{"formula": "CsLuMgTe3", "sg": "Cmcm, no. 63", "xc": "DFT-r2SCAN", "incompressibility [GPa]": 20}
{"formula": "ScMgCo4B4", "sg": "P4/mmm, no. 123", "xc": "DFT-r2SCAN", "elongation of the equilibrium crystal shape": 1, "flatness of the equilibrium crystal habit": 1.61, "percentage of total facet area from the dominant form in the equilibrium morphology [%]": 33, "mean specific surface energy of the Wulff polyhedron [J m⁻²]": 2.23, "formation energy of a 5 nm nanoparticle [eV per atom]": -0.203, "sphericity of the Wulff shape": 0.92}
{"formula": "Cu4Se5S", "sg": "Pmmn, no. 59", "case": "(100) face", "xc": "DFT-r2SCAN", "E_surf [J m⁻²]": 0.3}
{"formula": "ZrMn2", "sg": "P63/mmc", "lab value": "formation enthalpy -66.6 kJ/mol (high-temperature drop calorimetry)", "xc": "DFT-r2SCAN", "ΔEf [eV per atom]": -0.2}